Compound & Space group & lab value & Functional & Electronic permittivity by r2SCAN \\
\hline
NaTaO₃ & R3c, No. 161 & - & r²SCAN & 4.60 \\
SiC & Pbca, No. 61 & SiC (F-43m): electronic permittivity 6.52 & r²SCAN & 6.45 \\
ordered Mg₀.₈Hg₀.₂S & R3m, No. 160 & - & r²SCAN & 4.47 \\
Hg₃Te₂I₂ & Cmm2, No. 35 & - & r²SCAN & 7.75 \\
MgAl₂SiN₄ & Pmn2₁, No. 31 & - & r²SCAN & 4.13 \\
Ga₃Mo₄Se₁₁ & P321, No. 150 & - & r²SCAN & 10.09 \\
LiVO₃ & P2₁/c, No. 14 & - & r²SCAN & 3.68 \\
KLiO2 & P63/mmc & - & r²SCAN & 2.59 \\
CsRbMgGeTe₄ & I222, No. 23 & - & r²SCAN & 5.76 \\
c-Zr₃N₄ & I-43d, No. 220 & - & r²SCAN & 11.26 \\
MgAl₂GeN₄ & Pmn2₁, No. 31 & - & r²SCAN & 4.41 \\
BeSiB₂As₄ & I-4, No. 82 & - & r²SCAN & 10.10 \\